Crystal, Symmetry, Case, Method, Remark, Result, lab value
VCrPt₄, "Pmmm, orthorhombic", -, hybrid DFT (HSE06), doubtful, volume per atom 14.9 Å³/atom, -
Sn₂TiO₄, "P3̄m1, trigonal", -, MACE-MPA-0 (machine-learned potential), -, ΔEf -1.94 eV per atom, -
Ag2CuRu, I-4m2, -, DFT-LDA, -, calculated energy gap 0.00 eV, -
VNb2, P-3m1, -, AM05, -, calculated energy gap 0.00 eV, -
Y2AgSn, Amm2, -, DFT (r2SCAN), -, volume per atom 26.6 Å³/atom, -
Cu₂GeSe₂Te, "Imm2, orthorhombic", -, optB88-vdW, -, volume per atom 24.6 Å³/atom, -
Rb4MgP2, R-3m, -, DFT (PBEsol), -, bulk modulus 15 GPa, -
Au₂InGaO₄, "Pmma, orthorhombic", -, DFT (PBEsol), -, shear modulus (VRH average) 44.40 GPa; aggregate Young's modulus Y (VRH) 121.2 GPa; Poisson's ratio νH in the Hill approximation 0.365; polycrystalline P-wave velocity 4.558 km/s; transverse wave speed cT in a polycrystalline solid 2.101 km/s; Debye characteristic temperature from elastic data 297.7 K, -
K₄SnGeSe₂Te₂, "Pm, monoclinic", -, DFT (PBEsol), -, "relative permittivity εr (electronic contribution, averaged over directions) 6.836; n_avg (long-wavelength limit, mean over directions) 2.615", -
TaNb₃AsBi₃, "Pmm2, orthorhombic", "+2.4% strain along [010], no Poisson relaxation", optPBE-vdW, -, calculated energy gap 0.00 eV, -
ZnInGaTe₄, "I4̄, tetragonal", -, MACE-MPA-0 (machine-learned potential), -, bulk modulus 31 GPa, -
SiTe, "Cmc2₁, orthorhombic", -, HSE06+D3(BJ), -, volume per atom 26.5 Å³/atom, -
MgTa₂O₆, "C2/m, monoclinic", -, DFT (r2SCAN), -, volume per atom 12.4 Å³/atom, MgTa2O6 (P42/mnm): volume 11.38 Å³/atom (diffraction)
Zr₂Pt₂Se₇Te, "P3m1, trigonal", -, HSE06+D3(BJ), -, ΔEf -0.99 eV per atom, -
MoNb₄N₅, "P6̄m2, hexagonal", -, DFT (PBEsol), -, minimum optical phonon frequency ω_min at the Γ point (imaginary modes negative) 111.6 cm⁻¹; ab-plane electron-phonon resistivity at room temperature 39.44 μΩ cm; ρph(300 K) along c 54.73 μΩ cm; electron-phonon coupling constant λ 0.518; electron mean free path at room temperature 9.007 nm, -
Ti₃Mn₂Pd, "P4/mmm, tetragonal", in the unit cell of Hf₃Mn₂Pd, BLYP, -, calculated energy gap 0.00 eV, -